1. ordered Sn0.5Ge0.5O2 (#65), -2% equibiaxial strain in (001): rigid-ion Morse (force field) wavenumber of the lowest-lying optical phonon at the Brillouin zone centre (negative if imaginary) 162.2 cm-1
2. NNb (#109): hybrid DFT (HSE06) calculated electronic band gap 0.90 eV [measured: NNb (Fm-3m): band gap = 0 eV (a metal, no gap)]
3. Pt3SSe5, 2D sheet, lattice parameters set to Sn3SSe5 values: DFT-PBE avg. NN distance rNN 2.508 Å, thickness t measured between outermost atomic centres 2.517 Å, average Pt-site bond length (6 nearest neighbors) 2.535 Å
4. Cs2I6Pd (#225), under uniaxial strain of +2% in the [110] direction: DFT-PBE (remark: without LO-TO splitting) highest phonon wavenumber at q = 0 (without LO–TO splitting) 193 cm-1